{"compound": "As2 Ca1 Co2", "space_group": "#139", "method": "HSE06", "DOS within ~0.2 eV of EF [states/eV per atom]": 0.286, "DOS spin polarization near EF [%]": 7.63, "maximum local spin moment [μB]": 1.029, "experiment": "ordered moment = 0.37 μB (for Co, 10 K, saturation magnetisation)"}
{"compound": "Ba2Zn2GeSn", "space_group": "P-6m2", "system": "+3% uniaxial strain along [0001], other dimensions held", "method": "HSE06", "DOS within ~0.2 eV of EF [states/eV per atom]": 0.199}